Computed values

Q: What does DFT (r2SCAN) give for CsAgF₃ [No. 140]?
A: The maximum spin polarization of the current over all directions is 0.0 %, the maximum altermagnetic splitting ΔE_max is 0.00 eV and the mean altermagnetic spin-splitting energy ⟨ΔE⟩ is 0.000 eV.

Task: estimate the DFT (r2SCAN) result for Cs2Li4Te2Se [I4/mmm].
Answer: formation enthalpy -1.26 eV per atom

Q: What does DFT (r2SCAN) give for Mn₅FeC₃ [No. 31]?
A: The ρ_calc is 6.53 g/cm³, the decomposition energy ΔEd (compound minus competing phases) is 26 meV/atom, the E_coh is 4.89 eV per atom and the Fermi-level density of states is 0.38 per eV per atom.

Q: What does r2SCAN+rVV10 give for PdSe₂I₂Br₄ [No. 2]?
A: The formation enthalpy is -0.18 eV per atom.

Task: estimate the r2SCAN+U result for rutile MnO₂.
Answer: largest local moment 2.52 Bohr magnetons, saturation magnetisation μ_0M_s 0.00 T and energetic preference for ferromagnetism over the lowest-lying alternative ordering -31 meV per magnetic atom
Experimentally, MnO2 (P42/mnm) has an ordered moment of 2.34 μB (for Mn).

Task: estimate the r2SCAN+U result for Rb₂CoPdF₆ [No. 225].
Answer: net magnetic moment μ 0.50 Bohr magnetons per atom

Task: estimate the DFT (r2SCAN) result for Lu2PdAl [Fm-3m].
Answer: formation enthalpy -0.63 eV per atom

Task: estimate the r2SCAN+U+rVV10 result for SrCaMnAlO₅ [No. 8].
Answer: volume per atom 12.4 Å^3/atom

Task: estimate the DFT (r2SCAN) result for LiGaRh₄O₈ [No. 216].
Answer: mean binding energy of lithium in the compound 3.99 eV per atom, ΔV/V0 on Li insertion (V0 = volume of the Li-free host) -0.6 %, average voltage for complete lithium deintercalation 3.99 V, ΔE vs. competing phases (all Li extracted) 87 meV/atom and energy above the convex hull with all lithium removed 87 meV/atom

Q: What does DFT (r2SCAN) give for Cr₃RhN [No. 221]?
A: The bulk elastic modulus is 161 GPa.

Q: What does DFT (PBE) give for AgCr₂S₃Cl [No. 166]?
A: The computed direct gap Eg^dir is 0.42 eV.

Task: estimate the r2SCAN+D4 result for Bi₂PtO₂S₂ [No. 63].
Answer: net magnetic moment μ 0.00 Bohr magnetons per atom